| Compound | Symmetry | System | experimental value | Functional | Remark | V/N [Å³ per atom] |
|---|---|---|---|---|---|---|
| LuTaO4 | P2/c | - | volume 11.92 Å³/atom (diffraction) | MACE-MPA-0 (machine-learned potential) | doubtful: this method may have relaxed the cell to another structure than the given one | 12.6 |
| ordered K0.5Cs0.5Cl0.5I0.5 | P4/mmm, No. 123 | at a pressure of 1 GPa | - | PET-MAD-S 1.6+D3(BJ) (machine-learned potential) | - | 42.4 |
| ordered Si0.375Ge0.625 | Pm, No. 6 | under biaxial strain of +2% in the (010) plane | - | Tersoff (force field) | - | 22.2 |
| ordered Hf0.8Ti0.2B | Immm, No. 71 | - | - | r2SCAN meta-GGA | - | 13.6 |
| CN7Ta8 | Pm, No. 6 | uniaxial strain ε = +3% along [100] | - | PET-MAD-S 1.6 (machine-learned potential) | - | 13.1 |
| Pt3PdGeSi3 | Pm | - | - | SCAN | - | 15.0 |
| AuGaSeTe | P3m1 | at 2 GPa | - | GGA-PBE | - | 27.9 |
| ordered Mg0.5Cd0.5Se0.25Te0.75 | Fmm2, No. 42 | under biaxial strain of +1.6% in the (001) plane | - | GGA-PBEsol | - | 32.3 |
| ordered Mg0.5Zn0.5O | P3m1, No. 156 | under biaxial strain of -1.5% in the (0001) plane | - | rSCAN | - | 11.6 |
| Mo5W2 | C2/m, No. 12 | at a pressure of 5 GPa | - | GGA-PBEsol | - | 15.2 |
| rhombohedral Bi2Se3 | R-3m, No. 166 | - | volume 28.38 Å³/atom (diffraction) | PBE+D3 | - | 29.1 |
| NbP | P-6m2 | - | - | PET-OMAD-S (machine-learned potential) | - | 15.5 |